Calculated properties

cubic perovskite SrNbO3; r²SCAN; volume: 13.2 Å³/atom [expt.: SrNbO3 (Pnma): volume 13.07 Å³/atom (diffraction)]
tetragonal Sr3HfTi2O9 (space group P4/mmm); SevenNet-l3i5 (machine-learned potential); volume: 13.0 Å³/atom
orthorhombic VSe (space group Cmcm); PBEsol; volume: 16.7 Å³/atom [expt.: VSe (P63/mmc): volume 16.59 Å³/atom (diffraction)]
Pt2CuAl (space group P4/mmm), -1.5% uniaxial strain along [110]; LDA; volume: 13.2 Å³/atom
trigonal ordered Ga0.5Al0.5N (space group P3m1), under biaxial strain of +3% in the (0001) plane; PET-OMAD-S (machine-learned potential); volume: 11.4 Å³/atom
WMo2ReS8 (space group P3m1), +1.5% biaxial strain in the (0001) plane; PBE+D3(BJ); volume: 17.6 Å³/atom
cubic FePd (space group Pm-3m); EAM (force field) (remark: not the ground state); volume: 13.1 Å³/atom
Sc3InB2N6 (space group C2); LDA; volume: 12.0 Å³/atom
triclinic ordered Sb0.5P1.5Ga0.75Al0.25 (space group P1); PET-OMat-S (machine-learned potential); volume: 22.2 Å³/atom
Na2S (space group P63/mmc), at 4 GPa; PBE; volume: 18.5 Å³/atom [expt.: Na2S (Fm-3m) at ambient pressure: volume 23.39 Å³/atom (diffraction)]
orthorhombic SnPb3SSe2Te (space group Pmmm); PBEsol; volume: 28.4 Å³/atom
cubic TaGe (space group F-43m); r²SCAN; volume: 24.6 Å³/atom
monoclinic ordered MgScAl0.5Ga0.5O4 (space group Pm), +0.8% axial strain in the [100] direction; PET-OMat-S (machine-learned potential); volume: 11.4 Å³/atom
tetragonal Pb2ZrSnO6 (space group I4mm); LAK; volume: 14.6 Å³/atom
tetragonal CaBGeC (space group P4/nmm); PBEsol; volume: 14.8 Å³/atom
tetragonal TiNiSi2 (space group P4/mmm); PBEsol; volume: 12.4 Å³/atom
rhombohedral SnHfO3 (space group R-3), under biaxial strain of -3% in the (0001) plane; rev-vdW-DF2; volume: 16.8 Å³/atom
trigonal Pb3HfZrSnO9 (space group P3m1); MACE-MPA-0 (machine-learned potential); volume: 14.8 Å³/atom
cubic Ba2SnTiO6 (space group Fm-3m); rSCAN; volume: 13.4 Å³/atom
orthorhombic W2Co2CS (space group Pmn21); SevenNet-0 (machine-learned potential); volume: 11.7 Å³/atom
hexagonal IrS2 (space group P63/mmc); PBE+D3(BJ); volume: 17.5 Å³/atom [expt.: IrS2 (Pnma): volume 16.54 Å³/atom (diffraction)]
tetragonal ordered CdS0.5Se0.5 (space group P4/mmm), pressurized to 8 GPa; LDA; volume: 18.9 Å³/atom
monoclinic Bi6Se2Te7 (space group C2/m); rev-vdW-DF2; volume: 33.7 Å³/atom
RbOs2O6 (space group Fd-3m), +2% biaxial strain in the (001) plane; PBEsol; volume: 14.7 Å³/atom [expt.: unstrained RbOs2O6 (Fd-3m): volume 14.37 Å³/atom (300 K, diffraction)]